Calculated properties

## tetragonal strontium chromium tungsten oxide Sr2CrWO6 in I4/m, #87
HSE06 hybrid DFT results
DOS within ~0.2 eV of EF: 0.100 states/eV per atom
spin polarization around the Fermi energy: -100 %
largest single-site spin moment (m_max): 2.477 Bohr magnetons

## orthorhombic zinc silicide Zn3Si in Pmmm, #47, lattice parameters set to Cu3Si values
HSE06 hybrid DFT results
DOS within ~0.2 eV of EF: 0.229 states/eV per atom
Fermi-surface average of vF: 13.95 10⁵ m/s

## rhombohedral intermetallic Nb3Mo3Pt2 in R32, #155
DFT (PBEsol) results
DOS within ~0.2 eV of EF: 1.135 states/eV per atom
G_VRH: 99.30 GPa
E_VRH: 263.3 GPa
C11: 382.2 GPa
C12: 181.3 GPa
C13: 199.2 GPa

## orthorhombic intermetallic Ag2Al in Cmc21, #36
r2SCAN meta-GGA results
DOS within ~0.2 eV of EF: 0.286 states/eV per atom

## Nb2CSb MAX phase in P63/mmc, #194
HSE06 hybrid DFT results
DOS within ~0.2 eV of EF: 0.406 states/eV per atom
G_VRH: 94.05 GPa
E_VRH: 242.3 GPa
C11: 284.0 GPa
C12: 121.9 GPa
C13: 151.4 GPa

## orthorhombic hafnium tantalum nitride HfTaN in Pmn21, #31
SOGGA results
DOS within ~0.2 eV of EF: 0.260 states/eV per atom

## full-Heusler MnRh2Sb in Fm-3m, #225
DFT (PBEsol) results
DOS within ~0.2 eV of EF: 0.989 states/eV per atom
Fermi-surface average of vF: 2.995 10⁵ m/s
spin polarization around the Fermi energy: -38.10 %
largest single-site spin moment (m_max): 3.834 Bohr magnetons

## CaCoAlSi2 in I-4m2
mBEEF results
DOS within ~0.2 eV of EF: 0.513 states/eV per atom

## orthorhombic intermetallic V5Sn in Cmmm, #65
r2SCAN meta-GGA results
DOS within ~0.2 eV of EF: 0.864 states/eV per atom
directionally averaged bare plasma frequency: 2.989 eV
orientationally averaged ρλ figure of merit: 14.68 10⁻¹⁶ Ω m²

## hexagonal close-packed Al
WC results
DOS within ~0.2 eV of EF: 0.411 states/eV per atom
Fermi-surface average of vF: 15.13 10⁵ m/s

## orthorhombic TaNbCN in Pmn21, #31
DFT (PBEsol) results
DOS within ~0.2 eV of EF: 0.355 states/eV per atom
G_VRH: 173.2 GPa
E_VRH: 443.7 GPa
VRH Poisson's ratio: 0.281
longitudinal wave speed cL in a polycrystal: 6.980 km s⁻¹
transverse acoustic velocity vT in polycrystalline form: 3.854 km s⁻¹

## HfPt2Ge3 in Pm
HSE06 hybrid DFT results
DOS within ~0.2 eV of EF: 0.401 states/eV per atom

## W3Ru in Pm-3n
DFT (PBEsol) results
DOS within ~0.2 eV of EF: 1.039 states/eV per atom
G_VRH: 139.8 GPa
E_VRH: 367.1 GPa
C11: 624.9 GPa
C12: 178.1 GPa
C44: 101.2 GPa

## γ′-Co4N, uniaxial strain ε = +2% along [111]
rSCAN results
DOS within ~0.2 eV of EF: 0.879 states/eV per atom
spin polarization around the Fermi energy: -77.28 %
largest single-site spin moment (m_max): 2.080 Bohr magnetons
experiment: Co4N (Pm-3m): ordered moment 1.75 μB (film, for Co, 17 K, polarised neutron reflectivity at 0.5 T)

## Cu2HgGeS2Te2 in Fmm2, +1.6% biaxial strain in the (010) plane
r2SCAN+SOC results
DOS within ~0.2 eV of EF: 0.076 states/eV per atom
strain energy: 4.163 meV atom⁻¹
⟨σ∥⟩ (tension positive): 1.687 GPa

## tetragonal Ag2CuSbTe4 in I-42m, #121
r2SCAN+SOC results
DOS within ~0.2 eV of EF: 0.321 states/eV per atom

## rhombohedral intermetallic CrMo3Ru2 in R-3m, #166, -2.4% (11-20) biaxial strain
DFT (PBEsol) results
DOS within ~0.2 eV of EF: 0.705 states/eV per atom
strain energy: 25.36 meV atom⁻¹
⟨σ∥⟩ (tension positive): -11.87 GPa

## cubic intermetallic TaRuNiZn in F-43m, #216
r2SCAN meta-GGA results
DOS within ~0.2 eV of EF: 0.705 states/eV per atom
Fermi-surface average of vF: 3.561 10⁵ m/s

## tetragonal intermetallic RuSn2 in I4/mcm, #140, +0.8% (100) biaxial strain
r2SCAN meta-GGA results
DOS within ~0.2 eV of EF: 0.589 states/eV per atom
strain energy: 1.869 meV atom⁻¹
⟨σ∥⟩ (tension positive): 1.882 GPa

## trigonal Mg2Ti4CN in P-3m1, #164
HSE06 hybrid DFT results
DOS within ~0.2 eV of EF: 0.437 states/eV per atom

## cubic calcium gallium nitride Ca3GaN in Pm-3m, #221
vdW-DF3-opt1 results
DOS within ~0.2 eV of EF: 0.754 states/eV per atom

## tetragonal intermetallic Ta2Pb in I4/mmm, #139, -2.4% (110) biaxial strain
PBEsol+SOC results
DOS within ~0.2 eV of EF: 0.414 states/eV per atom
Fermi-surface average of vF: 4.534 10⁵ m/s

## MgAuP in P4/nmm
DFT-LDA results
DOS within ~0.2 eV of EF: 0.118 states/eV per atom

## trigonal ZrPtS3Te in P3m1, #156
PBEsol+SOC results
DOS within ~0.2 eV of EF: 0.191 states/eV per atom